HfTiN2 in Pmmn
functional: GGA-PBE
Debye characteristic temperature from elastic data: 565.3 K

α-lithium aluminate, fluorine dopant on an oxygen site (FO), -0.75% biaxial strain in the (0001) plane (cubic {111}), 1 in 14 substituted
functional: GGA-PBEsol
length of lattice vector a: 2.782 Å
unit-cell edge length c: 14.60 Å
⟨d⟩ from the doped site to its 6 NNs: 2.130 Å
relative variation of the volume per atom: 2.691 %

SiC in R3m
functional: GGA-PBEsol
average volume per atom: 10.6 Å³/atom
measured: SiC (P3m1): volume = 10.35 Å³/atom (diffraction)

KFe2As2 (101) in No. 139, 7.1-Å-thick slab
functional: r²SCAN
net spin moment: 0.82 Bohr magnetons per atom

WCoAl in P3112, (0001) surface, 4.3 Å film
functional: GGA-PBE
remark: doubtful: it includes the strain energy of another functional's geometry
E_surf: 1.68 J/m²

ScZr in P3m1, neutral Sc vacancy (site 2 of 5), 40-atom cell, Sc-rich
functional: PET-OMat-S (machine-learned potential)
defect formation energy: 2.17 eV

ordered InGa0.5Al0.5O3 in No. 148
functional: HSE06@PBE
calculated bandgap: 3.56 eV

NbWGe2Si2 in No. 8
functional: r2SCAN+rVV10
DOS within ~0.2 eV of E_F: 0.255 states/eV per atom

MoN in P63/mmc, neutral N vacancy, 32-atom cell, Mo-rich
functional: PET-OMat-S (machine-learned potential)
defect formation energy: 0.25 eV

ordered TaPtS0.5Se3.5 in No. 6
functional: PBE+D3(BJ)
DOS within ~0.4 eV of E_F: 0.361 states/eV per atom

ordered LiTa0.5Nb0.5N2 (010) in No. 12, 7.6-Å-thick slab
functional: WC
remark: doubtful: it includes the strain energy of another functional's geometry
E_surf: 2.36 J/m²

Bi2Sb2SeTe5 in Pm, sheet, 1 layer
functional: HSE06@PBE
remark: doubtful
E_vac − E_VBM: 5.26 eV

ordered Sr0.5Ca0.5Zn2P2 (010) in No. 12, 4.0-Å-thick slab
functional: GGA-PBEsol
E_surf: 0.77 J/m²

BiInSe3 in No. 160, two-dimensional crystal, layer count 1
functional: RPBE+D3(BJ)
remark: doubtful
conduction band minimum below the vacuum level: 4.41 eV

ScVGe2 (100) in No. 31, 3.7-Å-thick slab
functional: GGA-PBEsol
calculated bandgap: 0.00 eV

ordered Hf0.5Zr0.5S2 in No. 12, two-dimensional crystal, 2-layer-thick film
functional: rev-vdW-DF2
E_vac − E_VBM: 6.64 eV